crystal; space group; method; remark; result; experiment
CePO4; P21/c; revPBE; -; spin moment at the Ce site 0.95 Bohr magnetons; -
Sc2Al; P6_3/mmc, No. 194; optB88-vdW; -; "unit cell dimension a 4.874 Å; unit-cell parameter c 6.124 Å"; a = 4.888, c = 6.166 Å (Ni2In type, powder, X-ray diffraction)
RbAuI3; C2/m, No. 12; BEEF-vdW; -; computed band gap 0.8 eV; band gap = 1.11 eV (distorted double perovskite, monoclinic, powder absorption spectroscopy)
Th7Rh3; P6_3mc, No. 186; B3LYP; -; total magnetic moment per atom 0.0 μB/atom; -
SrMg3SiN4; I41/a; revTPSS; -; V/N 13 A^3/atom; volume = 12.40 Å³/atom (293 K, diffraction)
La2O2Te; I4/mmm, No. 139; BEEF-vdW; -; "unit cell dimension a 4.158 Å; unit-cell parameter c 13.241 Å"; a = 4.12, c = 13.1 Å (tetragonal)
Sm4GaSbS9; Aea2, No. 41; HSE06+D3; -; formation energy -1.8 eV atom⁻¹; -
rock-salt NaH; -; r2SCAN; -; formation energy -0.3 eV atom⁻¹; formation enthalpy = -13.6 kcal/mol (298 K)
zircon-type HoVO4; -; r²SCANh; -; "unit cell dimension a 7.072 Å; unit-cell parameter c 6.236 Å"; a = 7.06, c = 6.25 Å (diffraction)
K3Cr2P3S12; P2_1/c, No. 14; PBE; it relaxed far from the starting structure; "unit cell dimension a 10.049 Å; b-axis length 12.851 Å; unit-cell parameter c 19.589 Å; unit cell parameter beta 113.55 deg"; -
dolerophanite (Cu2O(SO4)); -; HSEsol; -; "unit cell dimension a 9.321 Å; b-axis length 6.264 Å; unit-cell parameter c 7.653 Å; unit cell parameter beta 122.85 deg"; a = 9.355, b = 6.312, c = 7.628 Å (monoclinic dolerophanite, C2/m setting, x-ray diffraction, on the paper's own axes)
KAg2SbS3; P-1, No. 2; LDA; -; "unit cell dimension a 6.584 Å; b-axis length 9.108 Å; unit-cell parameter c 10.595 Å; α 90.30 deg; unit cell parameter beta 93.30 deg; unit cell angle ∠(a, b) 90.99 deg"; -
inverse spinel NiFe2O4; Imma, No. 74; optB88-vdW; without LO-TO splitting; highest-frequency Γ mode without LO–TO splitting 608 cm^-1; NiFe2O4 (alloy, Fd-3m): highest zone-centre phonon = 705 cm⁻¹ (295 K, polarized Raman)
wurtzite ZnS; -; r²SCAN+D4; -; formation energy -1.0 eV atom⁻¹; ZnS (F-43m): formation enthalpy = -206 kJ/mol (298 K, thermochemical tables)
haydeeite (Cu3Mg(OH)6Cl2); -; r²SCAN+U+rVV10; -; "unit cell dimension a 6.210 Å; unit-cell parameter c 5.693 Å"; a = 6.273, c = 5.747 Å (293 K, diffraction)
filled skutterudite CeFe4P12; Im-3; PBEsol; -; "aggregate shear modulus 143 GPa; polycrystalline elastic modulus E 338 GPa; Poisson's ratio (polycrystalline average) 0.184; C11 385 GPa; C12 74.6 GPa; C13 74.6 GPa"; -
ZrIrSn; P-62c; r²SCAN+D3; -; "unit cell dimension a 7.316 Å; unit-cell parameter c 7.358 Å"; a = 7.321, c = 7.322 Å (single crystal, single-crystal X-ray diffraction)
Cr3B4; Immm, No. 71; revPBE; -; "unit cell dimension a 2.951 Å; b-axis length 2.933 Å; unit-cell parameter c 13.070 Å"; a = 2.952, b = 2.986, c = 13.02 Å (diffraction, on the paper's own axes)
cubic Na2MoO4; -; PBE; -; unit cell dimension a 9.221 Å; a = 9.108 Å (298 K)
Ta5Ge3; I4/mcm, No. 140; RPBE; -; V/N 17 A^3/atom; -
1T-ZrSe2; P-3m1, No. 164; rev-vdW-DF2; -; V/N 25 A^3/atom; -
cubic Mg2Si; -; RPBE; of the electrons alone, at long wavelengths; "index of refraction 3.90; refractive index anisotropy (Δn) 0.000"; refractive index = 4 (at 550 nm, approximate value)
orthorhombic Al2W3O12; -; PET-OMat, Reuss's bound at 300 K, on a structure that the potential relaxed and DFT didn't; -; bulk modulus 66 GPa; -
In; I4/mmm; r2SCAN; -; "C33 45.5 GPa; C44 1.8 GPa; C66 8.5 GPa"; C33 = 44.9 GPa (tetragonal, single crystal), C44 = 6.5 GPa (single crystal), C66 = 12.2 GPa (single crystal, 293 K)